Calculated properties

Mo3 S7 Te1 W1 in P3m1, No. 156 (+1% (0001) biaxial strain) was studied in LDA, where its theoretical direct band gap equals 1.063 eV.

Bi1 Cu6 In1 in Pmm2, No. 25 (+1.5% (001) biaxial strain) was studied in GGA-PBE, where its longest Cu bond length in the first coordination shell equals 3.222 Å and its strain component in the direction normal to (001) equals -2.029 %.

Within SevenNet-l3i5 (machine-learned potential), As7 Ga3 In4 in R3m, No. 160 (R3m chemical order, 14% hetero-pairs) is found to have a ΔE_f of -0.26 eV per atom.

rock-salt InSe in Fm-3m was studied in SevenNet-l3i5 (machine-learned potential), where its VRH shear modulus G equals 17.13 GPa, its Young's modulus (Voigt–Reuss–Hill average) equals 45.83 GPa, its second-order elastic constant C11 equals 82.47 GPa, its second-order elastic constant C12 equals 29.29 GPa, its second-order elastic constant C44 equals 12.67 GPa and its polycrystalline Poisson's ratio ν (Hill average) equals 0.338.

Measurements on Fe1 Ni3 (Cu3Au type, Pm-3m) find an ordered moment of 2.97 μB (for Fe, ordered, neutron diffraction). Fe1 Ni3 in R3̄m, No. 166 was studied in vdW-DF, where its density of electronic states g(E) within roughly 0.2 eV on either side of the Fermi level equals 1.161 states/eV per atom, its mean magnitude of the group velocity on the Fermi surface equals 2.788 10⁵ m/s, its degree of spin polarisation around E_F equals -67.95 % and its largest single-site spin moment (m_max) equals 2.495 μB.

Ba1 O6 Pb1 Ti2 in Pmm2, No. 25 (cell parameters taken from BaPbZr₂O₆) was studied in r²SCAN (remark: doubtful), where its electron effective mass equals 0.98 m₀.

Within MACE-MPA-0 (machine-learned potential), Al6 Ba1 Hf1 Ni4 in P6/mmm, No. 191 (under uniaxial strain of -2% in the [11̄00] direction) is found to have an E(ε) − E(0) of 2.319 meV per atom and a σ (uniaxial, tension positive) of -2.496 GPa.

Within r2SCAN+D3(BJ), AlB3As4 in Imm2 (remark: doubtful: it includes the strain energy of another functional's geometry) is found to have a ΔE_f of 0.44 eV per atom.

When unstrained Mn1 N1 (theta-Mn1 N1, tetragonally distorted NaCl type, I4/mmm) is measured, the ordered moment is 3.3 μB (for Mn, 300 K, neutron powder diffraction). Within LAK, Mn1 N1 in I4̄m2, No. 119 (+1.5% (001) biaxial strain) is found to have a density of electronic states g(E) within roughly 0.4 eV on either side of the Fermi level of 0.631 states/eV per atom and a largest single-site spin moment (m_max) of 2.903 μB.

C5 Si3 in P3m1, No. 156 was studied in PET-OMAD-S (machine-learned potential), where its volume per atom equals 9.2 Å³ per atom.

As measured, unstrained Li3VO4 (Pmn21) has an optical gap of 3.87 eV (single crystal, UV-visible transmission edge). Within r2SCANh, betaII-Li₃VO₄ (+0.75% (001) biaxial strain) is found to have a theoretical direct band gap of 5.324 eV.

H1 Li2 in P3̄m1, No. 164 was studied in LDA, where its ΔE_f equals -0.33 eV per atom.

Au1 Rb1 Te2 in P6₃/mmc, No. 194 was studied in MACE-MPA-0 (machine-learned potential) (remark: without LO-TO splitting), where its top zone-centre optical mode equals 128 cm^-1.

tetragonal LaC₂ (at 4 GPa) was studied in GGA-PBE, where its lowest Γ-point phonon frequency excluding acoustic modes (imaginary reported as negative) equals 293.4 cm^-1.

In1 Li1 O1 in P4/mmm, No. 123 (at 2.5 GPa) was studied in LDA, where its lowest Γ-point phonon frequency excluding acoustic modes (imaginary reported as negative) equals 77.22 cm^-1.

Within GGA-PBE, a freestanding sheet of Bi4 Ge1 Sn1 Te8 (uniaxial ΔL/L_0 = +3% along the in-plane direction orthogonal to a shortest lattice vector) is found to have a directionally averaged hole effective mass (harmonic mean) of 0.358 m₀, an E(ε) − E(0) of 4.544 meV per atom and a uniaxial membrane stress (negative in compression) of 2.075 N/m.

In the lab, Ba1 O6 Sr1 Ti2 (alloy, Pm-3m) shows a smallest direct gap of 3.96 eV (film, optical transmittance). Ba1 O6 Sr1 Ti2 in P4/mmm, No. 123 (under +6.75% shear between [110] and [001]) was studied in GW (G0W0 from PBEsol), where its theoretical direct band gap equals 3.072 eV.

Ge1 O8 Si2 Zr1 in C2/m, No. 12 (+1.6% (001) biaxial strain) was studied in rigid-ion Morse (force field), where its E(ε) − E(0) equals 6.992 meV per atom and its average of the two in-plane principal stresses (tension taken as positive) equals 7.102 GPa.

In experiments on unstrained WO3 (P21/c), the volume is 13.22 Å³/atom (diffraction). monoclinic WO₃ in P2₁/c, No. 14 (+4.5% (001) biaxial strain) was studied in GGA-PBE, where its volume per atom equals 14.9 Å³ per atom.

Within optB88-vdW, ordered AuCl₀.₅Br₀.₅ in P3m1, No. 156 (remark: without LO-TO splitting) is found to have a top zone-centre optical mode of 274 cm^-1.

CdMg in Pm-3m was studied in PET-OMat-S (machine-learned potential), where its second-order elastic constant C11 equals 34.77 GPa, its second-order elastic constant C12 equals 42.92 GPa and its second-order elastic constant C44 equals 21.32 GPa.

BaSrZr2O6 in Amm2 was studied in HSE06@PBE, where its theoretical bandgap equals 5.16 eV.

RuCoNi2 in R-3m was studied in PET-OMat-S (machine-learned potential) (remark: without LO-TO splitting), where its top zone-centre optical mode equals 266 cm^-1.

Pb5S3Se2 in R-3m was studied in WC (remark: doubtful: it includes the strain energy of another functional's geometry), where its ΔE_f equals -0.55 eV per atom.

La1 O6 Sc1 Ti2 in Cm, No. 8 was studied in GGA-PBEsol, where its average Sc-site bond length (2 nearest neighbors) equals 2.102 Å.

Within PBE+D3, Cl1 I2 Na3 in P3̄m1, No. 164 is found to have an electron effective mass of 0.33 m₀.

In the lab, unstrained InGaO3 (β-Ga2O3 type, C2/m) shows a band gap of 3.3 eV (approximate). Within GGA-PBE, hexagonal InGaO₃ in P6₃/mmc, No. 194 (+2% (0001) biaxial strain) is found to have a theoretical direct band gap of 1.675 eV.

As3 Bi1 Ga4 in Pmm2, No. 25 was studied in GGA-PBEsol (remark: doubtful), where its density of electronic states g(E) within roughly 0.2 eV on either side of the Fermi level equals 0.021 states/eV per atom.

As measured, MnNi3 (Pm-3m) has an ordered moment of 3.18 μB (powder, for Mn, ordered, W = 0.905, neutron diffraction). Within GGA-PBEsol, L12 MnNi₃ in Pm3̄m, No. 221 is found to have a DOS(E_F) of 1.074 states/eV per atom, a mean magnitude of the group velocity on the Fermi surface of 2.316 10⁵ m/s, a degree of spin polarisation around E_F of 4.64 % and a largest single-site spin moment (m_max) of 3.060 μB.

L21 MnNi₂Si was studied in GGA-PBEsol, where its ΔE_f equals -0.37 eV per atom.

Within GGA-PBEsol, WZ InP (-1% (0001) biaxial strain) is found to have a strain component in the direction normal to (0001) of 0.576 %.

Measurements on Cl6 Te1 Tl2 (Fm-3m) find a volume of 28.68 Å³/atom (diffraction). Cl6 Te1 Tl2 in Fm3̄m, No. 225 was studied in PET-MAD-S 1.6 (machine-learned potential), where its volume per atom equals 28.9 Å³ per atom.